DFT results

Q: What does DFT-LDA give for the beta-gallium mononitride (1 1 0) surface (11.1 Å thick film) (remark: doubtful: it includes the strain energy of another functional's geometry)?
A: The surface formation energy is 2.19 J m⁻².

Q: What does GGA-PBEsol give for the alpha-quartz silicon(IV) oxide (10-10) surface (space group P3121) (5.7 Å thick film)?
A: The CBM depth below vacuum is 5.17 eV.
In experiments on SiO2 (amorphous), the electron affinity is 0.9 eV (300 K, approximate).

Q: What does HSE06 hybrid DFT give for the tetragonal BVS4 (1 0 0) surface (space group I-4) (5.0 Å thick film)?
A: The computed smallest direct gap is 1.629 eV.

Q: What does r2SCAN+D3(BJ) give for a nanosheet of rhombohedral GaInSSe (space group R3m) (3-layer slab)?
A: The mean nearest-neighbour distance is 2.491 angstrom, the thickness d from the bottommost to the topmost atom is 21.19 angstrom and the mean interlayer d-spacing is 8.112 angstrom.

Q: What does PBE+D3(BJ) give for WMoTe4 (space group Cm)?
A: The computed Eg is 0.71 eV.

Task: estimate the GGA-PBE result for cubic perovskite strontium tin oxide.
Answer: lattice parameter a 4.102 angstrom, density ρ 6.119 g/cc, mean nearest-neighbour distance 2.221 angstrom and Sr–neighbour distance averaged over the 12 closest atoms 2.901 angstrom
When SrSnO3 (orthorhombic, Pnma) is measured, the density is 6.56 g/cm³ (powder, X-ray density).

Q: What does MACE-MPA-0+D3(BJ) (machine-learned potential) give for As on the O site (As_O) in cubic Li8S3O (space group Pm-3m) (1 of 4 replaced)?
A: The energy of substitution is 3.70 eV.

Q: What does GGA-PBEsol give for the orthorhombic Hg5S2Se2Te (1 0 0) surface (space group Imm2) (4.3 Å thick film)?
A: The mean nearest-neighbour distance is 2.547 angstrom, the separation of the film's two opposite outermost atomic planes is 3.596 angstrom and the shortest interatomic distance is 2.455 angstrom.

Task: estimate the GGA-PBEsol result for triclinic LiNa3B4O8 (space group P1).
Answer: E_f -2.31 eV per atom

Task: estimate the HSE06@PBE result for monoclinic Bi3SbTe6 (space group Cm).
Answer: computed smallest direct gap 0.434 eV

Task: estimate the r2SCAN+rVV10 result for the monoclinic MoZr3C4 (0 1 0) surface (space group C2/m) (8.1 Å thick film).
Answer: electronic DOS in a window of about ±0.2 eV centered on the Fermi energy 0.312 states/eV per atom

Q: What does r2SCAN meta-GGA give for tetragonal Pd2LaGe2 (space group I4/mmm)?
A: The lattice parameter a is 4.384 angstrom, the lattice constant c is 10.13 angstrom, the density ρ is 8.481 g/cc, the mean nearest-neighbour distance is 2.689 angstrom and the shortest interatomic distance is 2.514 angstrom.
As measured, it has a = 4.338, c = 10.063 Å (CeAl2Ga2 type).

Q: What does r2SCAN meta-GGA give for the monoclinic NbTi2Zr2N5 (1 0 0) surface (space group C2/m) (4.5 Å thick film)?
A: The electronic DOS in a window of about ±0.2 eV centered on the Fermi energy is 0.581 states/eV per atom.

Task: estimate the GGA-PBE result for orthorhombic MgKAs (space group Pmmn) (-3% biaxial strain in the (100) plane, indexed on the ordered cell).
Answer: lattice parameter a 4.440 angstrom, lattice constant b 4.632 angstrom and lattice constant c 7.632 angstrom

Q: What does PW91 give for a (001) film of TiCu (about 12 Å thick, with W for the outermost Ti)?
A: The computed Eg is 0.00 eV.

Task: estimate the GGA-PBEsol result for Ti5NbN6 (space group C2/m).
Answer: shortest interatomic distance 2.074 angstrom

Task: estimate the GGA-PBE result for cubic ordered CdSe0.25S0.75 (space group P-43m).
Answer: VRH shear modulus G 16.60 GPa, VRH-averaged elastic modulus E 44.97 GPa and alloy formation enthalpy from the F-43m parent compounds CdS and CdSe 4.720 meV atom⁻¹

Q: What does r2SCAN meta-GGA give for a neutral N interstitial (N_i) in tetragonal Ti5SiN8 (space group I-4) (supercell of 28 atoms)?
A: The largest local magnetic moment (spin contribution) is 0.236 μ_B.

Task: estimate the GGA-PBE result for the trigonal In3PAsSb (11-20) surface (space group P3m1) (4.4 Å thick film).
Answer: valence band maximum below the vacuum level 5.09 eV

Q: What does optB88-vdW give for Fe on the Ga site (Fe_Ga) (site 1 of 4) in trigonal AlGa4InP6 (space group P3m1) (1 of 12 replaced) (remark: doubtful: it includes the strain energy of another functional's geometry)?
A: The energy of substitution is 1.51 eV.

Task: estimate the RPBE result for Se on the Cl site (Se_Cl) in tetragonal Sr2H2ClBr (space group P4mm) (1 of 4 replaced).
Answer: net magnetic moment of the simulation cell (spin only) 0.999 μ_B and largest local magnetic moment (spin contribution) 0.367 μ_B

Q: What does GGA-PBEsol give for a nanosheet of Pt2SnS2Te4?
A: The valence band maximum below the vacuum level is 5.33 eV.

Q: What does PBE+D3(BJ) give for I substituting for Se in In2TeSe (space group R3m) (1 in 7)?
A: The lattice parameter a is 4.230 angstrom, the lattice constant c is 25.51 angstrom, the ⟨dNN⟩ (dopant site, 3-fold coordination) is 3.043 angstrom and the change in cell volume per atom is 1.890 %.

Task: estimate the r2SCAN+rVV10 result for a neutral As-on-P antisite (As_P) (site 3 of 3) in a sheet of AsP (supercell of 36 atoms).
Answer: valence band maximum below the vacuum level 4.68 eV

Task: estimate the GGA-PBE result for the tetragonal Co3Fe2 (0 0 1) surface (space group I4/mmm) (7.1 Å thick film).
Answer: surface formation energy 2.37 J m⁻²

Task: estimate the GGA-PBEsol result for the (1 0 1) face of tetragonal dicobalt boride (Co2B) (space group I4/mcm) (7.9 Å thick film).
Answer: electronic DOS in a window of about ±0.2 eV centered on the Fermi energy 1.208 states/eV per atom, spin polarization near the Fermi level -57.28 % and largest local magnetic moment (spin contribution) 1.244 μ_B

Task: estimate the GGA-PBE result for cubic AgAl3 (space group Pm-3m).
Answer: lattice parameter a 4.077 angstrom, density ρ 4.625 g/cc, mean nearest-neighbour distance 2.883 angstrom and shortest interatomic distance 2.883 angstrom

Task: estimate the r2SCAN+D3(BJ) result for P on the Te site (P_Te) (site 1 of 4) in trigonal WSTe (space group P3m1) (1 of 12 replaced) (remark: doubtful).
Answer: electronic DOS in a window of about ±0.4 eV centered on the Fermi energy 0.178 states/eV per atom

Task: estimate the rev-vdW-DF2 result for a sheet of β-V2O5 (space group P21/m) (2 layers).
Answer: computed smallest direct gap 1.751 eV
Measurements on bulk V2O5 (Pmmn) find a smallest direct gap of 2.3 eV (powder, diffuse reflectance).

Q: What does HSE06@PBE give for the cubic SnOS (0 0 1) surface (space group P213) (8.6 Å thick film)?
A: The CBM depth below vacuum is 5.10 eV.

Q: What does GGA-PBE give for rhombohedral AlGa5SiAs5 (space group R3) (middle one of the dopant pairs)?
A: The energy change ΔE on forming the pair from isolated defects is -0.082 eV.

Task: estimate the GGA-PBE result for the α-CTa2 (11-20) surface (space group P-3m1) (4.6 Å thick film).
Answer: vacuum work function 3.65 eV